Task: estimate the AM05 result for phosphorus replacing carbon (5-fold site) in rhombohedral aluminium carbide [R-3m, rhombohedral] (+1.5% biaxial strain in the (0001) plane, 1/12 doping) (remark: doubtful: it includes the strain energy of another functional's geometry).
Answer: energy of substitution 1.4 eV

Q: What does DFT-LDA give for cadmium replacing gallium in rhombohedral GaAlO3 [R-3, rhombohedral] (1 in every 8 substituted)?
A: The total spin magnetic moment of the cell is 0.999 Bohr magnetons and the maximum local spin moment is 0.102 Bohr magnetons.

Task: estimate the r2SCAN+rVV10 result for a sheet of skippenite (Bi2Se2Te) [R-3m] (3 layers).
Answer: ionisation energy 5.7 eV

Q: What does GGA-PBE give for a (110)-oriented film of titanium aluminide (film thickness ~10 Å, {100}-oriented with respect to the parent cubic axes, Si in place of the outermost Al)?
A: The average nearest-neighbor distance is 2.754 angstrom, the thickness between the outermost atoms is 7.942 angstrom and the first-neighbor distance from a substitutional site to the film's host atoms is 2.701 angstrom.

Q: What does GGA-PBE give for Si substituting for N in Li4NH [I41/a] (1 in 10)?
A: The total spin magnetic moment of the cell is 0.999 Bohr magnetons and the maximum local spin moment is 0.189 Bohr magnetons.

Task: estimate the GGA-PBEsol result for a neutral germanium antisite on the hafnium site in tetragonal HfNiGe [I-4m2, tetragonal] ((001) biaxial strain ε = +2% (indexed on the ordered crystal's axes), 24 atoms per cell).
Answer: calculated occupied-unoccupied gap 0.029 eV

Q: What does GGA-PBE give for the tetragonal Hf3Ge2 (100) surface [P4/mbm, tetragonal] (14.2 Å slab) (remark: doubtful: it includes the strain energy of another functional's geometry)?
A: The surface energy σ is 2.1 J m⁻².

Q: What does B3LYP give for a 2D form of monoclinic V2MoO8 [Cm, monoclinic] (2-layer slab)?
A: The calculated smallest direct gap is 2.688 eV.

Task: estimate the r2SCAN+D3(BJ) result for a 2D form of monoclinic Ga4Se3S [Cm, monoclinic] (4-layer slab).
Answer: average nearest-neighbor distance 2.406 angstrom, thickness between the outermost atoms 28.75 angstrom and mean interlayer d-spacing 7.987 angstrom

Task: estimate the r2SCAN meta-GGA result for hexagonal W3Mo5N8 [P-6m2, hexagonal].
Answer: cell parameter a 2.848 angstrom and lattice parameter c 22.98 angstrom

Q: What does PET-MAD-S 1.6+D3(BJ) (machine-learned potential) give for a 2D form of rhombohedral Sb2SSeTe [R3m, rhombohedral] (1L nanosheet)?
A: The cleaving energy is 0.4 J m⁻².

Q: What does GGA-PBE give for the rhombohedral InCu3O2 (0001) surface [R-3m, rhombohedral] (9.8 Å slab)?
A: The calculated band-gap energy is 0.1 eV.

Task: estimate the GGA-PBE result for β-nickel monoaluminide.
Answer: atomic volume 12 Å³/atom
Measurements on NiAl (Pm-3m) find a volume of 11.96 Å³/atom (diffraction).

Task: estimate the GGA-PBEsol result for the (10-10) surface plane of melonite (nickel ditelluride) (13.3 Å slab) (remark: doubtful).
Answer: DOS near E_F (about ±0.2 eV) 0.574 states/eV per atom

Q: What does SCAN give for a neutral silver antisite on the gallium site in chalcopyrite AGS (32-atom simulation cell, with respect to the elemental phases) (remark: doubtful: it includes the strain energy of another functional's geometry)?
A: The E_f is 3.1 eV.

Q: What does r2SCAN meta-GGA give for a neutral missing silver atom in orthorhombic AgCuAl [Imm2, orthorhombic] (27-atom simulation cell, with respect to the elemental phases) (remark: doubtful: it includes the strain energy of another functional's geometry)?
A: The E_f is 0.8 eV.

Task: estimate the WC result for a neutral missing nickel atom (next to 1 Au, 3 Cu, 6 Ni and 4 Sn) in rhombohedral Ni4AuCuSn2 [R-3m, rhombohedral] (32-atom simulation cell, with respect to the elemental phases) (remark: doubtful: it includes the strain energy of another functional's geometry).
Answer: E_f 0.3 eV

Task: estimate the r2SCAN meta-GGA result for a neutral Li interstitial in LiBr [P63/mmc] (48-atom cell) (remark: doubtful).
Answer: total spin magnetic moment of the cell 0.064 Bohr magnetons and maximum local spin moment 0.002 Bohr magnetons

Q: What does GGA-PBEsol give for a neutral missing titanium atom in orthorhombic ZrTiSi4 [Amm2, orthorhombic] (30-atom simulation cell, with respect to the elemental phases)?
A: The E_f is 3.0 eV.

Task: estimate the r2SCAN meta-GGA result for aluminum replacing germanium in orthorhombic Ti4Si3Ge [Fmmm, orthorhombic] (1 in every 4 substituted).
Answer: DOS near E_F (about ±0.4 eV) 0.550 states/eV per atom

Task: estimate the GGA-PBEsol result for triclinic SnSi2Ge3 [P1, triclinic].
Answer: cell parameter a 4.051 angstrom, b-axis length 7.053 angstrom and lattice parameter c 10.72 angstrom

Task: estimate the r2SCAN meta-GGA result for triclinic BaFe2P2O8 [P-1, triclinic].
Answer: net magnetic moment μ 0.6 Bohr magnetons per atom

Q: What does r2SCAN meta-GGA give for the trigonal InGaBAs3 (11-20) surface [P3m1, trigonal] (3.9 Å slab)?
A: The ionisation energy is 5.6 eV.

Task: estimate the MACE-MPA-0+D3(BJ) (machine-learned potential) result for zinc replacing silver in chalcopyrite silver gallium telluride (1 in every 8 substituted).
Answer: energy of substitution -0.2 eV